DFT results

crystal & space group & system & theory & result & expt. \\
\hline
monoclinic ScZr2C3 & C2/m, #12 & - & r2SCAN & bulk modulus 147 GPa & - \\
tetragonal Sc5CS4 & I4/m, #87 & - & r2SCAN & minimum over directions of the phonon-limited resistivity ρ at 300 K (r2SCAN, with SOC correction if any) 23.14 μΩ cm & - \\
Ni5Si3 & C2/c & (311) surface, no spin & r2SCAN & specific surface energy 2.06 J m-2 & - \\
cubic NiAl2O4 & Fd-3m, #227 & temperature: 300 & Boltzmann equation in PET-OMat, on a structure that the potential relaxed and DFT didn't & coherence (tunnelling) conductivity normalised to total κL at 300 K (BTE, MLIP force constants) 5.00 %; four-phonon scattering rate normalized to the total rate for heat-carrying phonons at 300 K (BTE with MLP force constants) 2.0 %; κ-weighted median phonon MFP (MLIP, BTE, 300 K) 39.3 nm; MLIP lattice thermal conductivity in the a direction at 300 K from the phonon BTE 15.76 W/mK; lattice thermal conductivity along the b axis at 300 K from the Boltzmann transport equation with a machine-learning potential 15.76 W/mK; lattice thermal conductivity along [001] at 300 K obtained by solving the BTE with MLIP force constants 15.76 W/mK & - \\
rhombohedral MoO3 & R3, #146 & temperature: 900, carriers: electrons, doping: 19 & AMSET, without screening, in r2SCAN with spin-orbit coupling & thermoelectric power from AMSET for 10¹⁹ electrons/cm³ at 900 K -598 μV K⁻¹ & - \\
Na4Cu2O3 & Cmcm & - & r2SCAN+U & bulk modulus 60 GPa & - \\
Ba3InP3 & Cmce & - & r2SCAN & ρ 4.51 g/cm³; energy above the lowest-energy combination of other phases 23 meV/atom; cohesive energy 3.80 eV atom⁻¹ & - \\
6H-SiC & P6_3mc, #186 & - & HSE06, on the structure from r2SCAN, of the electrons alone, at long wavelengths & HSE06 birefringence 0.033; refractive index n (HSE06) 2.540 & size of the birefringence = 0.043 (6-layer polytype, at 589 nm, Thibault's sodium-light value), refractive index = 2.67 (α, 6H) \\
CuAl3SiAs4Se & P1 & temperature: 300 & HSE06 & largest eigenvalue of the κl tensor at 300 K (HSE06 + BTE) 12.48 W/mK; mean lattice contribution to the thermal conductivity at 300 K with all elements monoisotopic (Boltzmann equation, HSE06) 11.93 W/mK; four-phonon scattering fraction for heat-carrying phonons at 300 K (BTE, HSE06) 9.0 %; Λ at κ_cum/κL = 0.5 (HSE06 phonon BTE, 300 K) 244.0 nm; lattice contribution to the a-axis thermal conductivity at 300 K (HSE06 + BTE) 11.99 W/mK; HSE06-BTE κl ∥ b at 300 K 11.78 W/mK & - \\
trigonal BiRh3S6 & P-31c, #163 & (0001) facet & r2SCAN+rVV10 & specific surface energy 0.53 J m-2 & - \\
Mg7BeSi16O40 & P2 & - & DD-r2SCANH & calculated band gap 9.71 eV & - \\
orthorhombic ScHf2TiN4 & Cmmm, #65 & - & PBEsol & bulk modulus 270 GPa & - \\
Na2GeS3 & P21/c & - & r2SCAN & formation enthalpy -1.00 eV atom⁻¹ & - \\
orthorhombic Zn2GaAsS2 & Cmc2_1, #36 & - & r2SCAN & formation enthalpy -0.75 eV atom⁻¹ & - \\
orthorhombic ordered W0.5Mo0.5I2 & Cmc2_1, #36 & - & r2SCAN & V/N 38.1 A^3/atom & - \\
cubic MnPtGa & F-43m, #216 & - & r2SCAN & formation enthalpy -0.55 eV atom⁻¹ & - \\
trigonal FeAlB2O6 & P312, #149 & temperature: 300, grain: 20 & Boltzmann equation in PET-OMat, on a structure that the potential relaxed and DFT didn't & mean phonon thermal conductivity κph at 300 K and 20 nm grain size from the Boltzmann transport equation with a machine-learned interatomic potential 6.22 W/mK & - \\
triclinic Si2Te3 & P1, #1 & temperature: 300 & r2SCAN+rVV10 & highest principal lattice thermal conductivity (LTC) at 300 K from an r2SCAN phonon BTE calculation 1.10 W/mK; isotopically pure average lattice thermal conductivity at 300 K (r2SCAN, BTE) 0.82 W/mK; Γ_4ph/Γ_total of heat-carrying phonons at 300 K (r2SCAN, BTE) 16.9 %; thermal-conductivity-weighted median phonon mean free path at 300 K from r2SCAN BTE calculations 34.4 nm; aa component of the lattice thermal conductivity tensor at 300 K (BTE with r2SCAN force constants) 1.10 W/mK; lattice thermal conductivity along the b axis at 300 K (BTE, r2SCAN) 0.49 W/mK & - \\
orthorhombic Ni2Pt & Immm, #71 & - & r2SCAN & formation enthalpy -0.09 eV atom⁻¹ & - \\
orthorhombic HfSnO4 & Pmc2_1, #26 & - & PBE0 & calculated minimum vertical gap between the valence and conduction bands 5.16 eV; calculated band gap with SOC 5.16 eV; ρ 7.24 g/cm³; energy above the lowest-energy combination of other phases 130 meV/atom & - \\
Ga3VO7 & R3m & - & r2SCAN & formation enthalpy -2.20 eV atom⁻¹ & - \\
monoclinic Dy2WO6 & C2/c, #15 & - & r2SCAN & bulk modulus 134 GPa & - \\
hexagonal Al3NbO6 & P6_3/mmc, #194 & - & r2SCAN+rVV10 & V/N 9.5 A^3/atom & - \\
rhombohedral SrAgAl4Si2 & R-3m, #166 & spin-orbit: if heavy & r2SCAN & electrical resistivity due to phonon scattering at 300 K along the least resistive direction 19.51 μΩ cm; ρ_max/ρ_min over crystal directions 2.37; electrical resistivity due to phonon scattering at 77 K in the Ziman approximation, using r2SCAN with any correction for spin-orbit interaction 3.06 μΩ cm; (1/ρ)(dρ/dT) of the phonon-limited resistivity at 300 K in r2SCAN with any SOC correction 0.383 % per K; r2SCAN Drude scattering time τ of electrons at 300 K, including any SOC correction 16.9 fs; plasma energy ħω_p calculated with r2SCAN, including any SOC shift 3.46 eV & - \\
tetragonal Sr3LaO4 & P4/mmm, #123 & - & r2SCAN & V/N 17.1 A^3/atom & - \\
ScTaN2 & P63/mmc & (10-11) surface & r2SCAN & work function Φ 3.45 eV & - \\
orthorhombic NbP4O12 & Pbcn, #60 & - & r2SCAN & highest Γ-point phonon frequency without LO–TO splitting 1383 cm^-1; relative contribution of the strongest band to the total infrared intensity 21 %; band strength A of the most intense infrared absorption 3427 km/mol per formula unit; volume-normalized sum of all IR mode intensities 69.55 km/mol per Å³; position of the strongest IR band 961 cm^-1 & - \\
monoclinic Bi2O2(SO4) & C2/c, #15 & - & r2SCAN & V/N 13.1 A^3/atom & - \\
orthorhombic Ag3SF2 & Immm, #71 & - & r2SCAN & net magnetization 0.00 Bohr magnetons per atom & - \\
rhombohedral WTe3O9 & R-3, #148 & - & r2SCAN+rVV10 & V/N 13.9 A^3/atom & - \\
trigonal LiMgAlF6 & P312, #149 & - & r2SCAN & formation enthalpy -3.71 eV atom⁻¹ & - \\
LiBa6ScTe4S6 & P-3 & - & r2SCAN+rVV10 & calculated band gap 0.15 eV & - \\